LiHoSe2 (space group R-3m) by PW91 => largest spin moment on one atom 3.730 μB
Sr2TiMnO6 (space group #123) by DFT-PBE (remark: not the ground state) => largest spin moment on one atom 2.623 μB
Sr2Mn2GeO7 (space group #113) by PBE+U => largest spin moment on one atom 3.860 μB
BaCrNO5 (space group #8) by DFT-r2SCAN => largest spin moment on one atom 2.930 μB
Ge2MoCrTe6, sheet, +2% uniaxial strain in its plane, at right angles to a shortest lattice vector by rVV10 => largest spin moment on one atom 3.155 μB
RbNa2Fe2F7 (space group #139) by DFT-r2SCAN => largest spin moment on one atom 3.660 μB
Ni (space group #225), opposite spins on successive (111) layers by DFT-PBEsol => largest spin moment on one atom 0.190 μB, energy relative to the ferromagnetic start 47.86 meV per Ni atom; vs experimental value: Ni (Fm-3m): ordered moment = 0.62 μB (for Ni, neutron scattering)
YV2O6 (space group #5) by DFT-r2SCAN => largest spin moment on one atom 0.910 μB
LaNi2Zn (space group P63/mmc) by DFT-PBE => largest spin moment on one atom 0.000 μB
SrV2Bi2O7 (space group #155) by DFT-r2SCAN => largest spin moment on one atom 1.710 μB
EuO (space group #225), +0.5% strain applied along the [111] axis by PBE+U => largest spin moment on one atom 6.847 μB; vs experimental value: unstrained EuO (rock salt, Fm-3m): ordered moment = 6.9 μB (for Eu)
SrAgVF6 (space group #163) by DFT-r2SCAN => largest spin moment on one atom 1.850 μB